At the HSE06@PBE level, SiO2 [Pna21, orthorhombic] shows a calculated band-gap energy of 7.51 eV. As measured, SiO2 (phase not stated) has a band gap of 9.0 eV (300 K).
At the HSE06@PBE level, Ga2TeSe [P63mc, hexagonal] shows a calculated min. direct gap of 1.067 eV. As measured, GaTe0.5Se0.5 (alloy, monoclinic, C2/m) has a band gap of 1.8 eV (nanostructure, photoluminescence).
At the DFT-PBEsol level, W3Ag [P2/m, monoclinic] (under uniaxial strain of -1% in the [010] direction) shows a DOS within ~0.2 eV of E_F of 0.648 states/eV per atom.
According to PBE+D4, KLi6BiO6 [R-3m, rhombohedral] (under uniaxial strain of +1% in the [1-100] direction) has a mean atomic volume of 11.1 A^3/atom. As measured, unstrained KLi6BiO6 (R-3m) has a volume of 10.65 Å³/atom (293 K, diffraction).
At the DFT (r2SCAN) level, WMo7N8 [P3m1, trigonal] (-0.5% (0001) biaxial strain) shows a lattice strain Δd/d_0 of the (0001) planes of 0.300 %.
According to rVV10, half-Heusler NbRuSb has a calculated band-gap energy of 0.36 eV.
At the rev-vdW-DF2 level, Zr2TiMoS8 [P2/m, monoclinic] (under uniaxial strain of +1% in the [100] direction) shows a mean atomic volume of 20.1 A^3/atom.
At the PBE+D3(BJ) level, a two-dimensional (2D) nanosheet of BiSbSe3 (strained +4% along both in-plane axes) (remark: without LO-TO splitting) shows a highest phonon wavenumber at q = 0 (without LO–TO splitting) of 180 1/cm.
According to DFT-PBE, Mo4InS8 [F-43m] (remark: doubtful: it includes the strain energy of another functional's geometry) has a formation enthalpy of -0.78 eV/atom.
At the MACE-MPA-0+D3(BJ) (machine-learned potential) level, Y2InGaO6 [R3, rhombohedral] shows a mean atomic volume of 13.0 A^3/atom.
At the DFT-PBEsol level, GeWTe8 [P422] shows a mean atomic volume of 30.8 A^3/atom.
At the DFT-PBEsol level, Hf3NiSi4 [Pm, monoclinic] (fixed Ti3NiSi4 cell) shows a DOS within ~0.2 eV of E_F of 0.403 states/eV per atom.